DFT results

Measurements on NbLiO3 (R3c) find an optical gap of 3.81 eV (powder, direct allowed Tauc fit, UV-Visible Tauc plot). When ferroelectric NbLiO3 is calculated with HSE06, the calculated largest energy gap near the Fermi level is 5.027 eV and the calculated HOMO-LUMO energy gap ΔE_HL is 5.027 eV.
As measured, undoped LaSF (P4/nmm) has a band gap of 2.71 eV (powder, diffuse reflectance). When S-site P (PS) in PbFCl-type LaSF (substitution level 1/8) is calculated with PBEsol0, the calculated largest energy gap near the Fermi level is 1.715 eV, the calculated HOMO-LUMO energy gap ΔE_HL is 1.715 eV, the net μ_spin per cell is 1 μ_B and the highest spin moment of any atom is 0.622 μ_B.
Experimentally, undoped In2BaO4 (monoclinic, P21/c) has a band gap of 2.8 eV (powder, diffuse reflectance). When O-site P (PO) in In2BaO4 [I41/amd] (substitution level 1/16) is calculated with r²SCAN, the calculated largest energy gap near the Fermi level is 0.475 eV and the calculated HOMO-LUMO energy gap ΔE_HL is 0.398 eV.
Experimentally, undoped TiSrO3 (perovskite, I4/mcm) has a band gap of 3.26 eV (single crystal, 3 K, optical absorption). We ran r²SCAN on Ti-site Zn (ZnTi) in tetragonal TiSrO3 [I4/mcm] (substitution level 1/8) and found that its calculated largest energy gap near the Fermi level is 1.860 eV and its calculated HOMO-LUMO energy gap ΔE_HL is 0.000 eV.
We ran HLE16 on Sn2Hf2S5Se3 [Pm] and found that its calculated largest energy gap near the Fermi level is 1.029 eV and its calculated HOMO-LUMO energy gap ΔE_HL is 1.029 eV.
We ran B1WC on Ga5N2As3 [C2] and found that its calculated largest energy gap near the Fermi level is 1.049 eV and its calculated HOMO-LUMO energy gap ΔE_HL is 1.049 eV.
We ran r2SCAN0 on hexagonal GaYO3 [P63cm] and found that its calculated largest energy gap near the Fermi level is 5.852 eV and its calculated HOMO-LUMO energy gap ΔE_HL is 5.852 eV.
When Se-site Bi (BiSe) (site 3 of 3) in La2Cs2SSe3 [P3m1] (substitution level 1/12) is calculated with DD-r2SCANH, the calculated largest energy gap near the Fermi level is 1.435 eV, the calculated HOMO-LUMO energy gap ΔE_HL is 0.000 eV, the net μ_spin per cell is 1 μ_B and the highest spin moment of any atom is 0.371 μ_B.